{"compound": "ZrP2O6H2", "space_group": "P-3m1", "system": "+1.6% biaxial strain in the (0001) plane, other dimensions held", "method": "HLE17", "remark": "doubtful", "hole mass (harmonic mean over directions) [m_e]": 2.540}
{"compound": "WAsS5", "space_group": "C2/c", "method": "HSE06 hybrid DFT", "calculated band gap [eV]": 0.00}
{"compound": "Nb-Rh-Zn compound NbRh2Zn", "space_group": "I4/mmm", "method": "rSCAN", "density of states within about 0.2 eV of the Fermi level [states/eV per atom]": 0.366, "mean Fermi velocity [10⁵ m/s]": 5.804}
{"compound": "Bi2Se3", "space_group": "P31c", "system": "-1% biaxial strain in the (10-10) plane", "method": "HSE06 hybrid DFT", "calculated smallest direct gap [eV]": 1.234, "observed": "unstrained Bi2Se3 (rhombohedral tetradymite, R-3m): band gap 0.22 eV (10 K, luminescence)"}
{"compound": "ordered Cs0.5K0.5TlSe2", "space_group": "I422", "system": "I422 order with 33% unlike pairs", "method": "PBEsol+D3", "calculated band gap [eV]": 1.17}
{"compound": "Sc-Rh-Pb compound ScRhPb", "space_group": "Pnma", "method": "r²SCAN+SOC", "energy of formation [eV/atom]": -0.60}
{"compound": "Ru2CuAl4", "space_group": "R-3m", "method": "SevenNet-0 (machine-learned potential)", "shear modulus (Hill average) [GPa]": 41.32, "Young's modulus (Hill average) [GPa]": 113.6, "elastic constant C11 [GPa]": 231.4, "elastic constant C12 [GPa]": 139.6, "elastic constant C13 [GPa]": 105.7, "elastic constant C33 [GPa]": 208.2}
{"compound": "MnK2GeF6", "space_group": "R-3", "system": "spins up-up-down", "method": "r²SCAN50", "largest spin moment on one atom [μB]": 4.688}
{"compound": "Be4ZnTe5 (beryllium zinc telluride)", "space_group": "R-3m", "method": "PET-OMat-S (machine-learned potential)", "lowest optical phonon at the zone centre (negative if imaginary) [cm⁻¹]": -94.11}
{"compound": "orthorhombic perovskite yttrium scandate", "system": "-3% uniaxial strain along [001], other dimensions held", "method": "HSE12s", "calculated smallest direct gap [eV]": 6.885, "median energy of the optical transitions [eV]": 10.96}
{"compound": "Nb10Si7", "space_group": "P-31m", "method": "HSE06 hybrid DFT", "density of states within about 0.4 eV of the Fermi level [states/eV per atom]": 0.376, "shear modulus (Hill average) [GPa]": 118.0, "Young's modulus (Hill average) [GPa]": 297.3, "elastic constant C11 [GPa]": 394.2, "elastic constant C12 [GPa]": 125.4, "elastic constant C13 [GPa]": 108.9}
{"compound": "Sc2MgSiO6", "space_group": "P-6m2", "method": "r2SCAN meta-GGA", "volume [Å³/atom]": 10.7}
{"compound": "TiZrHfS3Se3", "space_group": "Cm", "method": "TASK", "calculated smallest direct gap [eV]": 0.832}
{"compound": "Pb3Cu3Se5Te", "space_group": "P3m1", "system": "on the lattice of Sn3Pb3Se5Te", "method": "HSE06 hybrid DFT", "calculated band gap [eV]": 0.00}
{"compound": "Mg2SnSiN4", "space_group": "I-42m", "system": "+1% uniaxial strain along [001]", "method": "DFT-LDA", "calculated band gap [eV]": 1.38}
{"compound": "MnLa2C2 (manganese lanthanum carbide)", "space_group": "I4/mmm", "method": "MACE-MPA-0 (machine-learned potential)", "shear modulus (Hill average) [GPa]": 45.45, "Young's modulus (Hill average) [GPa]": 113.6, "elastic constant C11 [GPa]": 108.0, "elastic constant C12 [GPa]": 45.42, "elastic constant C13 [GPa]": 52.08, "elastic constant C33 [GPa]": 192.1}